| Compound | Symmetry | Case | Theory | Remark | Result | observed |
|---|---|---|---|---|---|---|
| Na3As-type sodium antimonide | - | (0001) biaxial strain, ε = +0.75% | GGA-PBEsol | - | cell volume per atom 29.1 Å^3/atom | unstrained Na3Sb (P63/mmc): volume = 29.48 Å³/atom (diffraction) |
| Li₂CuBi | Fm3̄m | - | HSE06 hybrid DFT | - | calculated E_gap 0.00 eV | - |
| Sc₃LaC | Pm3̄m | - | DFT-LDA | - | wavenumber of the lowest-lying optical phonon at the Brillouin zone centre (negative if imaginary) 86.28 cm⁻¹ | - |
| rock-salt rubidium hydride | - | - | PET-OMAD-S (machine-learned potential) | - | bulk modulus B0 15 GPa | bulk modulus = 10 GPa (powder, high-pressure X-ray diffraction) |
| WHfS₂Te₂ | P6̄m2 | (0001) biaxial strain, ε = -0.5% | rev-vdW-DF2 | - | unit-cell parameter a 3.505 Å; unit-cell edge length c 13.12 Å; theoretical density 8.111 g/cc; mean nearest-neighbor separation 2.648 Å; d_min(Hf–first shell) 2.561 Å; longest center-to-vertex distance in the Hf coordination polyhedron 2.561 Å | - |
| cubic barium zirconate | Pm3̄m | at 3 GPa | HSE06 hybrid DFT | - | calculated E_gap 4.67 eV | BaZrO3 (cubic perovskite, Pm-3m) at ambient pressure: band gap = 4.74 eV (UV-visible transmittance) |
| CoNiI₄ | C2/m | (100) biaxial strain, ε = +1% | rev-vdW-DF2 | - | longest center-to-vertex distance in the Co coordination polyhedron 2.683 Å; strain component in the direction normal to (100) -0.557 % | - |
| ZrNb₂IrSi₄ | Pm | - | GGA-PBEsol | - | formation energy per atom -0.61 eV per atom | - |
| ordered Sn₁.₅Ge₁.₅N₄ | R3 | - | r2SCAN+rVV10 | - | cell volume per atom 13.0 Å^3/atom | - |
| ZnSc₂S₂Se₂ | Cmm2 | - | GGA-PBEsol | - | calculated minimum direct band gap 1.980 eV | - |
| wolframite-type scandium niobate | - | - | HSEsol | - | calculated E_gap 5.12 eV | band gap = 4.8 eV (monoclinic wolframite-type, powder, UV-vis diffuse reflectance) |
| ordered Sn₀.₁₂₅Si₀.₈₇₅ | P4̄3m | lattice fixed to that of GeSi₇ | DFT-LDA | - | shear modulus (VRH average) 58.02 GPa; E_VRH 148.2 GPa; elastic stiffness constant C11 168.8 GPa; elastic stiffness constant C12 81.77 GPa; elastic stiffness constant C44 70.33 GPa | - |
| Zr₉Co₂P₄ | P4/mbm | - | GGA-PBE | - | maximum local spin moment 0.010 μ_B | - |
| hexagonal lanthanum chloride | - | (0001) biaxial strain, ε = +2.4% | GGA-PBE | - | strain energy Es 2.733 meV atom⁻¹; direction-averaged in-plane stress σip (positive for tension) 0.732 GPa | - |
| Ta2Nb3N5 | P-6m2 | +0.8% biaxial strain in the (0001) plane | GGA-PBEsol | - | cell volume per atom 10.8 Å^3/atom | - |
| ordered In₀.₂₅Ga₀.₇₅As₀.₅Sb₀.₅ | Amm2 | - | r2SCAN meta-GGA | - | cell volume per atom 27.3 Å^3/atom | - |
| wurtzite zinc sulphide | - | - | r2SCAN+D3(BJ) | - | cell volume per atom 19.2 Å^3/atom | volume = 19.81 Å³/atom (diffraction) |
| ordered Hf₀.₅Zr₀.₅SiO₄ | I4̄m2 | (001) biaxial strain, ε = +1.5% | GGA-PBEsol | - | strain energy Es 5.392 meV atom⁻¹; direction-averaged in-plane stress σip (positive for tension) 5.419 GPa | - |
| alpha-Si3N4 | P31c | - | GGA-PBE | - | cell volume per atom 10.8 Å^3/atom | volume = 10.49 Å³/atom (diffraction) |
| CoPd2NiGe4 | Pm | - | r2SCAN+rVV10 | - | density of states within about 0.2 eV of the Fermi energy 0.300 states/eV per atom | - |
| Mg₆Zn₂BN | P4/mmm | - | PET-OMat-S (machine-learned potential) | - | shear modulus (VRH average) 33.46 GPa; E_VRH 84.12 GPa; elastic stiffness constant C11 110.6 GPa; elastic stiffness constant C12 27.18 GPa; elastic stiffness constant C13 32.15 GPa; elastic stiffness constant C33 115.6 GPa | - |
| ordered Ba₀.₅Sr₀.₅TiO₃ | P4mm | (001) biaxial strain, ε = +0.8% | GGA-PBE | - | strain component in the direction normal to (001) -1.069 % | - |
| HfWTi₂Si₄ | Pm | - | PET-MAD-S 1.6 (machine-learned potential) | - | bulk modulus B0 165 GPa | - |
| WMoTe4 | P-6m2 | -0.8% uniaxial strain along [1-100] | rVV10 | - | mean lateral strain ε_lat 0.186 % | - |
| TiWO₅ | I4mm | - | GGA-PBE | - | formation energy per atom -2.40 eV per atom | - |
| Co3Pt2Pd | P4/mmm | - | GGA-PBEsol | - | density of states within about 0.2 eV of the Fermi energy 1.139 states/eV per atom; spin polarization around the Fermi energy -68.16 %; maximum local spin moment 1.848 μ_B | - |
| Au₂PbS₃ | Cc | +0.5% uniaxial strain parallel to [010] | optB86b-vdW | - | me* 0.35 m₀ | - |
| Li₂CdTa₂O₇ | I4/mmm | - | GGA-PBEsol | - | formation energy per atom -2.41 eV per atom | - |
| PdNi3Ge2Si2 | Pm | +1.5% biaxial strain in the (010) plane | GGA-PBE | - | longest center-to-vertex distance in the Pd coordination polyhedron 2.966 Å; strain component in the direction normal to (010) -2.383 % | - |
| CdCl2-type CoCl2 | R-3m | +1.6% uniaxial strain along [11-20], other dimensions held | LDA (VWN) | - | maximum local spin moment 2.485 μ_B | unstrained CoCl2 (rhombohedral, R-3m): ordered moment = 3.1 μB (for Co, neutron diffraction) |
| Sn₄TaGe₃ | P3m1 | - | rSCAN | doubtful: it includes the strain energy of another functional's geometry | formation energy per atom 0.43 eV per atom | - |
| HfZr3Si4 | Pmmm | - | PET-OMAD-S (machine-learned potential) | - | wavenumber of the lowest-lying optical phonon at the Brillouin zone centre (negative if imaginary) -59.11 cm⁻¹ | - |